When the (11-20) surface of Ca2LaZn2Ga2 (space group R-3m) (4.4 Å film) is calculated with PBEsol, the surface energy γ is 1.0 J m-2.
When the Ti3Pt2NiSi3(010) surface (space group Imm2) (12.2 Å thick) is calculated with BEEF-vdW, the ionization energy is 4.5 eV.
When substitutional antimony on the tellurium site (Sb_Te) (6-fold site) in Bi2Te3-type In2Te3 (1 out of 21) is calculated with r²SCAN+D3(BJ), the DOS near EF (about ±0.4 eV) is 0.338 states/eV per atom.
We ran HSE06 on substitutional titanium on the indium site (Ti_In) (next to 3 As and 1 P) in In4Ga2PAs5 (space group C2) (1 out of 12) and found that its theoretical HOMO-LUMO energy gap ΔEHL is 0.950 eV, its total spin magnetic moment of the cell is 1 μB and its max. atomic spin moment ms is 0.867 μB.
When the ordered Cd0.8Zn0.2S0.8Se0.2(010) surface (space group Imm2) (8.1 Å thick) is calculated with HSE06, the conduction band minimum below the vacuum level is 3.9 eV.
When substitutional magnesium on the lithium site (Mg_Li) (site 3 of 3) in Li3TaO4 (space group P2/c) (1 out of 12) is calculated with SCAN+rVV10, the total spin magnetic moment of the cell is 1 μB and the max. atomic spin moment ms is 0.214 μB.
We ran BEEF-vdW on substitutional carbon on the oxygen site (C_O) in Zr4O (space group Pm-3m) (1 out of 7) (remark: doubtful: it includes the strain energy of another functional's geometry) and found that its substitution energy is 3.7 eV.
We ran HSE06 on substitutional bismuth on the sulfur site (Bi_S) (site 8 of 8) in ordered Mg0.25Zn0.75S (space group P3m1) (x_Bi = 4.17%) (remark: doubtful: a hybrid seldom loses a moment, so this one has probably kept a false state from its start) and found that its theoretical maximum gap around the Fermi energy is 1.853 eV, its theoretical HOMO-LUMO energy gap ΔEHL is 0.000 eV, its total spin magnetic moment of the cell is 0.000 μB and its max. atomic spin moment ms is 0.000 μB. As measured, Mg0.25Zn0.75S (alloy, P63mc) has a band gap of 3.95 eV (film, 300 K, optical transmission).